Simulation summary

[DFT (PBEsol)] VTiHf2O8 (P2, monoclinic), +2.4% [010] uniaxial strain: length of lattice vector a = 5.378 Å, b = 5.594 Å, c = 5.625 Å, calculated density = 6.506 g cm⁻³, mean distance to the closest neighbouring atom = 1.942 Å, shortest Hf–X distance (X in the first shell) = 2.039 Å
[DFT (PBE)] cubic magnesium fluorozirconate, external pressure of 20 GPa: length of lattice vector a = 7.603 Å, calculated density = 3.468 g cm⁻³, mean distance to the closest neighbouring atom = 1.861 Å, shortest Mg–X distance (X in the first shell) = 1.848 Å, distance from Mg to its farthest first-shell neighbor = 1.848 Å, volume strain εV = -15.92 %
[PBE+U] Ir3CoMgO8 (P63mc, hexagonal): length of lattice vector a = 6.181 Å, c = 9.230 Å
[DFT (PBE)] RhLiF6 (R-3, rhombohedral): length of lattice vector a = 5.196 Å, c = 13.61 Å, calculated density = 3.504 g cm⁻³, mean distance to the closest neighbouring atom = 1.909 Å; vs expt.: a = 5.02, c = 13.559 Å (diffraction)
[r2SCAN+rVV10] SnCdSe2 (P-6m2, hexagonal): length of lattice vector a = 4.201 Å, c = 17.75 Å, calculated density = 4.763 g cm⁻³, mean distance to the closest neighbouring atom = 2.662 Å, shortest Se–X distance (X in the first shell) = 2.530 Å, distance from Se to its farthest first-shell neighbor = 2.925 Å
[r2SCAN+D3(BJ)] Mo3WS6Se2 (Pm, monoclinic): length of lattice vector a = 5.542 Å, b = 3.203 Å, c = 12.55 Å, calculated density = 6.125 g cm⁻³, mean distance to the closest neighbouring atom = 2.419 Å, lattice angle β of the conventional cell = 90.02 °
[DFT (PBEsol)] rock-salt ZrN (Fm-3m), at 7.5 GPa: length of lattice vector a = 4.514 Å, calculated density = 7.601 g cm⁻³, mean distance to the closest neighbouring atom = 2.257 Å, shortest Zr–X distance (X in the first shell) = 2.257 Å, distance from Zr to its farthest first-shell neighbor = 2.257 Å, volume strain εV = -2.604 %; vs expt.: ZrN (Fm-3m) at ambient pressure: a = 4.575 Å, density = 7.32 g/cm³ (theoretical density)
[DFT (PBE)] Ta3NbTi2C6 (C2), at 20 GPa: length of lattice vector a = 5.321 Å, b = 9.218 Å, c = 5.323 Å, calculated density = 10.84 g cm⁻³, mean distance to the closest neighbouring atom = 2.153 Å, shortest C–X distance (X in the first shell) = 2.136 Å